First-principles data

1. Cs2S3 [Cmc21, no. 36], biaxial ε∥ = +2%, (010) plane: PBEsol V/N 33.5 A^3/atom; vs experiment: unstrained Cs2S3 (Cmc21): volume = 34.21 Å³/atom (diffraction)
2. Ge3O8Si [Immm, no. 71]: GW (G0W0@PBE) calculated lowest direct bandgap 4.566 eV